Calculated properties

KNaO6V2 (space group C2/c); r2SCAN meta-GGA; density 2.91 g/cm³; energy above competing phases -13 meV/atom; cohesive energy 5.37 eV/atom
Tc2ZnZr3 (space group P-3m1), wavelength: 633, thickness: 10; PBE, from the optical spectrum; plasma energy of the free electrons 4.04 eV
AgAu3O6 (space group P1), wavelength: 2090; crystal optics for second-harmonic generation (r2SCAN+rVV10's bands, shifted to HSE06's gap); walk-off of the best phase-matched direction at 2090 nm 10.5 degrees; birefringence at 2090 nm 0.682; shortest phase-matched harmonic 701 nm
Cs2K8U5O20 (space group C2/m); r2SCAN+rVV10; volume 18.0 Å³/atom
LuRh2Zr (space group Fm-3m); r2SCAN meta-GGA; net magnetic moment 0.00 μB/atom
C7PSr2 (space group P-1), wavelength: 633, thickness: 10; r2SCAN+rVV10; contrast of the reflectance between polarisations at 633 nm 10 points
S2Sb2Se (space group P3m1); HSE06 hybrid DFT; computed least direct gap 0.87 eV; vs lab value: S2Sb2Se (alloy, Pnma): band gap 1.42 eV (film, optical transmission)
NaZr2Te6 (space group Pmm2); r2SCAN+rVV10; share of sunlight that a flat surface absorbs 58 %; plasmonic quality −ε1/ε2 at 633 nm 0.00; reflectance at 633 nm 34 %
PtBeSi3 (space group P3m1); PBEsol, harmonic; lowest optical phonon at Γ (negative if imaginary) by PBEsol 49 cm⁻¹; highest phonon at Γ without the LO shift by PBEsol 532 cm⁻¹; lowest phonon among the waves that double the cell (negative if imaginary) by PBEsol 7 cm⁻¹; most imaginary phonon (negative, or 0 if there is none) by PBEsol 0 cm⁻¹; top of the phonon spectrum by PBEsol 544 cm⁻¹; mean phonon frequency by PBEsol 279 cm⁻¹
marcasite-type OsSb2; DD-r2SCANH with spin-orbit coupling; excess of the least direct gap over the band gap by DD-r2SCANH 0.37 eV
BC57CdCs7 (space group Pm), wavelength: 633, thickness: 10; r2SCAN, from the optical spectrum; plasma energy of the free electrons 2.22 eV
AgF4Na (space group I4/mcm); r2SCAN meta-GGA; density 4.35 g/cm³; energy above competing phases -87 meV/atom; cohesive energy 3.13 eV/atom; vs lab value: density 4.23 g/cm³ (KBrF4 type, powder, X-ray density)
GaNb4ScSi3 (space group P2_1); r2SCAN meta-GGA; volume 16.5 Å³/atom
O6Pr2RhSc (space group Pmc2_1); HSE06 hybrid DFT (remark: 4f levels left out); computed least direct gap 2.30 eV
BeLi6O4 (space group P-43m); r2SCAN meta-GGA; volume 8.3 Å³/atom
Ba2CuHg (space group Fm-3m); r2SCAN meta-GGA; least plasma energy over polarisations 4.65 eV; share of sunlight that a flat surface absorbs 42 %; plasmonic quality −ε1/ε2 at 633 nm 0.22; reflectance at 633 nm 41 %; transmittance of daylight through a film 10 nm thick 41 %
BaCaCl8 (space group P-1); r2SCAN+rVV10; density 2.68 g/cm³; cohesive energy 3.27 eV/atom
PtSbY (space group P6_3mc); r2SCAN meta-GGA; volume 22.5 Å³/atom; vs lab value: PtSbY (F-43m): volume 23.05 Å³/atom (diffraction)
Gd2SnO2I4 (space group I4/mmm); r2SCAN+rVV10; density 6.38 g/cm³; energy above competing phases 56 meV/atom; cohesive energy 4.73 eV/atom
SiSrZn (space group P-6m2); r2SCAN meta-GGA; resistivity at 300 K of a square wire 8 nm wide in r2SCAN 69.7 μΩ cm
In2Mg3Na (space group P4/mmm); r2SCAN meta-GGA; formation energy -0.12 eV/atom
H6MnNaSr2 (space group Fm-3m); r2SCAN+rVV10; formation energy -0.45 eV/atom
DyReSi2 (space group Cmcm); r2SCAN meta-GGA; density 9.44 g/cm³; energy above competing phases 114 meV/atom; states at Fermi level 0.44 per eV per atom
CuPb3Zr5 (space group P6_3/mcm); a learned potential, quasi-harmonic to first order, on a structure that the potential relaxed and DFT didn't; thermal expansion along c at 300 K by a learned potential 14.4 10⁻⁶/K
BrPb2Te2Tl (space group I4/mmm); r2SCAN meta-GGA; net magnetic moment 0.00 μB/atom
O21P6SiTh2 (space group P2_1/m); PBE0; net magnetic moment 0.00 μB/atom
In2LiTcZr2 (space group P4/mmm); a learned potential, harmonic, on a structure that the potential relaxed and DFT didn't; lowest optical phonon at Γ (negative if imaginary) by a learned potential 67 cm⁻¹; highest phonon at Γ without the LO shift by a learned potential 327 cm⁻¹; lowest phonon among the waves that double the cell (negative if imaginary) by a learned potential 26 cm⁻¹; most imaginary phonon (negative, or 0 if there is none) by a learned potential 0 cm⁻¹; top of the phonon spectrum by a learned potential 342 cm⁻¹; mean phonon frequency by a learned potential 165 cm⁻¹
GeSbTe2 (space group R-3m); r2SCAN, for the best-conducting or the mean polarisation; energy of the lowest plasmon for the best-conducting or the mean polarisation 5.93 eV
FNa3Te (space group Pm-3m); r2SCAN meta-GGA; density 3.52 g/cm³; energy above competing phases -1 meV/atom; cohesive energy 3.13 eV/atom
Al2MgS2Se2 (space group R-3m); r2SCAN+rVV10 (remark: without LO-TO splitting); highest zone-center phonon frequency 584 cm-1
BeCuLiSi (space group F-43m); r2SCAN meta-GGA; formation energy -0.05 eV/atom
CaLiN (space group Pnma), temperature: 300; Boltzmann equation in PET-MAD (on a structure that the potential relaxed and DFT didn't); free path beyond which half of the heat is carried at 300 K by the Boltzmann equation in a learned potential 22.6 nm